Relaxed structures from a DFT study of interstitial Cu in InSe (R3m)

They can include metastable forms and reference structures, such as a clean host or a free molecule. Learned potentials proposed many of the starting structures, and made any amorphous part.

A periodic cell (CuIn24Se24, charge +1), relaxed in r2SCAN+rVV10 with forces of up to 0.16 eV/Å left:
49
Lattice="-8.0384 2.3205 -8.4174 -2.0096 -8.1217 -8.4174 -10.048 1.1602 8.4174" pbc="T T T"
In -10.004 -5.778 -14.077
Se -10.054 -3.462 -12.788
Se -10.094 -5.825 -9.83
Se -5.929 -5.821 -9.849
Se -12.024 -2.297 -9.771
Se -7.991 -2.23 -9.849
In -8.007 -4.627 -8.791
In -12.026 -4.606 -8.476
In -10.001 -1.152 -8.503
In -16.031 -4.762 -8.386
In -13.9 -1.072 -8.388
In -7.989 -4.641 -6.046
In -12.024 -4.575 -5.682
In -3.978 -4.584 -5.689
In -10.055 -1.156 -5.707
In -5.932 -1.136 -5.698
In -16.031 -4.667 -5.607
In -14.013 -1.12 -5.609
Se -9.922 -5.729 -4.487
Se -6.066 -5.727 -4.465
Se -7.987 -2.389 -4.517
Se -13.974 -5.79 -4.375
Se -16.043 -2.311 -4.403
Se -3.944 -2.283 -4.4
Se -6.012 1.147 -4.363
Se -10.021 1.166 -4.426
Se -12.003 -2.299 -4.35
Se -14.02 1.2 -4.343
Cu -8.008 -4.54 -3.34
Se -12.016 -4.628 -1.317
Se -9.999 -1.154 -1.337
Se -14.023 -1.145 -1.343
Se -5.987 -1.15 -1.346
Se -1.962 -1.132 -1.305
Se -12.016 2.343 -1.339
Se -16.032 2.352 -1.332
Se -7.988 -4.621 -1.025
In -14.045 -3.464 -0.068
In -16.035 0.02 -0.079
In -12.014 0.016 -0.073
In -7.993 0.013 -0.065
In -3.988 0.028 -0.068
In -12.003 -6.944 -0.026
In -10.12 -3.403 0.035
In -11.989 0.039 2.721
In -7.963 -0.004 2.733
In -4.011 0.008 2.732
In -10.043 -3.437 2.812
Se -9.987 -1.092 4.038

A periodic cell (CuIn24Se24, charge -1), relaxed in r2SCAN+rVV10 with forces of up to 0.13 eV/Å left:
49
Lattice="-8.0384 2.3205 -8.4174 -2.0096 -8.1217 -8.4174 -10.048 1.1602 8.4174" pbc="T T T"
In -10.072 -5.828 -14.048
Se -10.095 -3.496 -12.774
Se -10.032 -5.895 -9.751
Se -5.994 -6.025 -9.712
Se -12.033 -2.379 -9.687
Se -7.989 -2.412 -9.712
In -10.001 -1.124 -8.561
In -7.963 -4.796 -8.525
In -12.001 -4.707 -8.452
In -16.07 -4.727 -8.387
In -4.111 -4.729 -8.415
In -13.991 -1.167 -8.35
In -8.057 2.262 -8.434
In -7.997 -4.683 -5.755
In -10.182 -0.967 -5.811
In -12.011 -4.627 -5.681
In -5.969 -1.138 -5.701
In -4.119 -4.68 -5.614
In -16.036 -4.64 -5.607
In -18.106 -1.157 -5.557
In -14.022 -1.057 -5.579
Se -8.138 -2.259 -4.67
Se -10.003 -5.814 -4.451
Se -13.99 -5.786 -4.386
Se -16.043 -2.313 -4.36
Se -12.002 -2.303 -4.423
Se -3.934 -2.252 -4.437
Se -6.008 1.152 -4.384
Se -13.927 1.272 -4.405
Se -10.012 1.141 -4.312
Se -6.125 -5.193 -3.987
Cu -6.834 -3.252 -2.803
Se -6.128 -1.358 -1.524
Se -1.869 -1.197 -1.492
Se -14.05 -1.223 -1.308
Se -10.071 -1.238 -1.315
Se -16.052 2.306 -1.296
Se -12.046 2.312 -1.298
Se -12.078 -4.665 -1.231
Se -8.098 -4.651 -1.108
In -8.005 -0.126 -0.1
In -16.043 -0.03 -0.061
In -12.049 -0.031 -0.054
In -3.996 -0.388 0.041
In -10.137 -3.479 0.093
In -11.977 0.032 2.728
In -7.925 -0.033 2.707
In -3.804 0.432 2.823
Se -9.968 -1.117 4.021

A periodic cell (CuIn24Se24, atomic moments summing to 0.5 μB), relaxed in r2SCAN+rVV10 with forces of up to 0.15 eV/Å left:
49
Lattice="-8.0384 2.3205 -8.4174 -2.0096 -8.1217 -8.4174 -10.048 1.1602 8.4174" pbc="T T T"
In -10.005 -5.784 -14.081
Se -10.023 -3.444 -12.838
Se -7.995 -2.115 -9.854
Se -10.061 -5.775 -9.831
Se -5.952 -5.774 -9.822
Se -11.999 -2.264 -9.736
In -8.01 -4.482 -8.725
In -16.037 -4.647 -8.455
In -11.997 -4.591 -8.474
In -9.994 -1.096 -8.439
In -7.98 -5.597 -6.18
In -16.034 -4.635 -5.67
In -11.971 -4.596 -5.677
In -4.02 -4.587 -5.665
In -14.024 -1.149 -5.66
In -9.945 -1.215 -5.647
In -6.022 -1.189 -5.63
In -12.015 2.32 -5.634
Se -13.995 -5.768 -4.425
Se -16.045 -2.306 -4.412
Se -12.012 -2.296 -4.388
Se -3.955 -2.276 -4.386
Se -9.985 1.143 -4.402
Se -14.025 1.156 -4.364
Se -5.978 1.181 -4.398
Se -10.044 -5.784 -4.283
Se -5.928 -5.792 -4.257
Se -7.979 -2.232 -4.252
Cu -7.988 -4.542 -3.747
Se -10.016 -1.117 -1.352
Se -12.041 -4.593 -1.313
Se -7.986 -4.595 -1.276
Se -14.056 -1.1 -1.31
Se -5.978 -1.091 -1.292
Se -1.986 -1.103 -1.292
Se -16.044 2.377 -1.321
Se -12.009 2.36 -1.316
In -14.069 -3.425 -0.051
In -10.053 -3.408 -0.053
In -12.017 0.028 -0.058
In -12.026 -6.913 -0.032
In -5.938 -3.405 -0.033
In -16.055 0.068 -0.012
In -8.007 0.074 -0.049
In -3.992 0.102 -0.007
In -10.012 -3.451 2.735
In -12.008 0.029 2.725
In -7.972 0.012 2.755
Se -10.012 -1.134 4.014
